Computed values

Calculations on orthorhombic CsZnCrSe3 (cesium zinc chromium selenide) in #63 with r2SCAN+rVV10 yield an E_form of -1.0 eV per atom.
Calculations on orthorhombic K2P4O11 in #32 with DFT (r2SCAN) yield an E_form of -2.3 eV per atom.
With DFT (r2SCAN), we obtain for orthorhombic HfMoAs (hafnium molybdenum arsenide) in #62 a compression modulus of 191 GPa.
Calculations on tetragonal Pb2VTcO6 (lead vanadium technetium oxide) in #127 with DFT (r2SCAN) yield a maximum local magnetic moment of 1.39 Bohr magnetons and a magnetization of 0.00 T.
Calculations on rhombohedral Ti2TaB6 (titanium tantalum boride) in #166 with DFT-PBE yield an atomic volume of 9 Å³/atom.
Calculations on rhombohedral Ca2BN2(N3) in #166 with r2SCAN+rVV10 yield a calculated density of 2.20 g/cm³, a signed distance to the hull of all other phases (positive above) of 41 meV atom⁻¹ and an atomisation energy per atom of 5.23 eV per atom.
Calculations on K3Fe5F15 in Pbam with r2SCAN+U+rVV10 (remark: the magnetic order is undecided) yield a maximum local magnetic moment of 3.92 Bohr magnetons, a magnetization of 0.22 T, a modulus of the electron spin polarization P(E_F) of 100 % and an energy advantage of parallel spin alignment over the best alternative arrangement of -24 meV per magnetic atom.
With hybrid DFT (HSE06), we obtain for rhombohedral Rb4BeP2 (rubidium beryllium phosphide) in #166 a calculated energy band gap of 1.7 eV.
With DFT (r2SCAN), we obtain for double perovskite Cs2NaYF6 a shear modulus μ of 21 GPa and an E-modulus of 53 GPa.
Calculations on Sm3Lu3MoTe2 in Pnma with DFT (r2SCAN) (remark: 4f moments left out; the magnetic order is undecided) yield a net spin moment of 0.0 μ_B/atom.
With DFT (r2SCAN), we obtain for cubic intermetallic Y7Ni8Zn14 in #225 an atomic volume of 17 Å³/atom.
Calculations on orthorhombic intermetallic Na2AuTl in #63 (no spin) with DFT (r2SCAN) yield an atomic volume of 25 Å³/atom.
Calculations on ZrAsTe in Pnma with DFT (r2SCAN) yield an E_form of -0.8 eV per atom.
With DFT-PBE, we obtain for rhombohedral Na12Zn4As3 (sodium zinc arsenide) in #160 an atomic volume of 24 Å³/atom.
With DFT (r2SCAN), we obtain for rhombohedral Na2RhTeO6 in #146 a calculated density of 4.94 g/cm³, a signed distance to the hull of all other phases (positive above) of 7 meV atom⁻¹ and an atomisation energy per atom of 4.06 eV per atom.
With hybrid DFT (HSE06), we obtain for rhombohedral CsSrI3 (cesium strontium iodide) in #148 an E_form of -1.8 eV per atom.
With r2SCAN+rVV10, we obtain for tetragonal Cs3CdCl5 (cesium cadmium chloride) in #140 an E_form of -2.1 eV per atom.
Calculations on ZnMn4Fe2O7 in C2/m with r2SCAN+U yield an atomic volume of 11 Å³/atom.
With r2SCAN+rVV10, we obtain for BiPd2O4 in I41/a an atomic volume of 12 Å³/atom.
With DFT (r2SCAN), we obtain for tetragonal Nd2InGe2 (neodymium indium germanide) in #127 an atomic volume of 25 Å³/atom. In experiments on Nd2InGe2 (P4/mbm), the volume is 24.30 Å³/atom (diffraction).
With r2SCAN+U, we obtain for orthorhombic FeOBr in #59 an E_form of -1.2 eV per atom.
With DFT (r2SCAN), we obtain for rhombohedral Li3Nb2S4Cl in #166 an atomic volume of 16 Å³/atom.
Calculations on LiBO2 in P41212 with DFT (r2SCAN) yield a net spin moment of 0.0 μ_B/atom.
With r2SCAN+rVV10, we obtain for monoclinic TlCuPt2O4 (thallium copper platinum oxide) in #12 an E_form of -0.7 eV per atom.
Calculations on tetragonal intermetallic V5Mn4Sn in #123 with DFT (r2SCAN) yield a calculated energy band gap of 0.0 eV.
With DFT (r2SCAN), we obtain for tetragonal LiCrO2 (lithium chromium oxide) in #141 a calculated density of 4.47 g/cm³, a signed distance to the hull of all other phases (positive above) of 36 meV atom⁻¹ and an atomisation energy per atom of 5.08 eV per atom.
Calculations on pyroxene NaMnGe2O6 with r2SCAN+U yield an energy above hull (E_hull) of the Na-free host framework of 122 meV atom⁻¹.
With DFT (r2SCAN), we obtain for tetragonal Zr2MnSi2 (zirconium manganese silicide) in #127 a net spin moment of 0.5 μ_B/atom.
With DFT (r2SCAN), we obtain for orthorhombic Rb2AgF4 (rubidium silver fluoride) in #64 (remark: the magnetic order is undecided) a maximum local magnetic moment of 0.57 Bohr magnetons, a magnetization of 0.09 T and an energy advantage of parallel spin alignment over the best alternative arrangement of 0.0 meV per magnetic atom.
With hybrid DFT (HSE06), we obtain for NbI3Br2 in C2/m a calculated energy band gap of 1.7 eV.
With DFT (r2SCAN), we obtain for triclinic ZnGe2P2 in #1 a first-step O2 uptake by mass of 35.2 %.
With r2SCAN+U, we obtain for RbFeF4 in I-42m (remark: the magnetic order is undecided) a net spin moment of 0.8 μ_B/atom.